First-principles data

* NaBSe2 [Amm2, no. 38]: HSE06@PBE theoretical band gap 0.99 eV
* Si4C3Ge [P-4m2, no. 115]: PBE+D3(BJ) theoretical band gap 0.00 eV
* ZrSi2O6 [C222], -3% uniaxial strain along [010]: DFT (LDA) theoretical band gap 4.90 eV
* Zr3Si3N8 [P-6]: DFT-PBE theoretical band gap 2.11 eV
* In2SeS [P-6m2], +2% biaxial strain in the (0001) plane: r2SCAN+D3(BJ) theoretical band gap 0.63 eV
* GaIn2N3 [P3m1, no. 156], in the unit cell of GaY2N3: DFT (LDA) theoretical band gap 0.00 eV
* Sc2BiAlO6 [R3, no. 146]: DFT-HSE06 theoretical band gap 3.84 eV
* InScO3 [R3c, no. 161]: DFT-PBE theoretical band gap 2.93 eV
* Sc2Se2Te, atomically thin sheet, isotropic in-plane strain of +1.2%: HSEsol theoretical band gap 1.84 eV
* GaScO3 [R-3, no. 148]: HSEsol theoretical band gap 6.19 eV
* Hf2S3Se [P3m1], at 8 GPa: HSEsol (remark: doubtful: the step to a band edge, which was taken from another method's bands, may not hold here) theoretical band gap 0.50 eV
* Sn2SH2 [C2/m]: DFT (LDA) theoretical band gap 0.28 eV
* ordered Zr0.5Ti0.5S2 [P-4m2, no. 115]: DFT-HSE06 theoretical band gap 1.01 eV
* Hf2N2S [P63/mmc], -4.5% biaxial strain in the (0001) plane: HSE06@PBE theoretical band gap 1.96 eV
* α-MoO3 [Pnma, no. 62]: PBE0@PBE theoretical band gap 4.03 eV; vs experiment: band gap 3.1 eV (α)
* O2-LiCoO2 [P6_3mc, no. 186]: DFT-HSE06 theoretical band gap 4.21 eV
* CdCl2 [P6_3mc, no. 186]: MS2 theoretical band gap 4.05 eV; vs experiment: CdCl2 (R-3m): band gap 6.4 eV (single crystal, near-normal-incidence reflectance)
* BaMgSe2 [R-3m, no. 166], at p = 4 GPa: HSE06@PBE theoretical band gap 2.41 eV
* ordered GeS0.25Se0.75 [Pm, no. 6], -0.5% biaxial strain parallel to (001): GW (G₀W₀@PBE) theoretical band gap 0.94 eV; vs experiment: GeS0.25Se0.75 (alloy, Pnma): band gap 1.27 eV (nanostructure, diffuse reflectance)
* phenacite-type Ge3N4, -1.5% biaxial strain parallel to (0001): DFT-PBEsol theoretical band gap 2.34 eV
* SrPbTi2O6 [I4mm], on the lattice of BaSrTi2O6: DFT-PBEsol theoretical band gap 1.94 eV; vs experiment: Pb0.5Sr0.5TiO3 (alloy): optical gap 3.55 eV (film)
* ordered SnS1.5Se0.5 [P3m1, no. 156]: HSE06@PBE theoretical band gap 1.26 eV
* ZnIn2Se4 [I-4], +2% biaxial strain in the (001) plane: HSE06+D3(BJ) theoretical band gap 1.95 eV; vs experiment: unstrained ZnIn2Se4 (I-4): band gap 1.82 eV
* CaNb2O6 [R3], on the lattice of PbNb2O6: DFT-PBEsol theoretical band gap 3.00 eV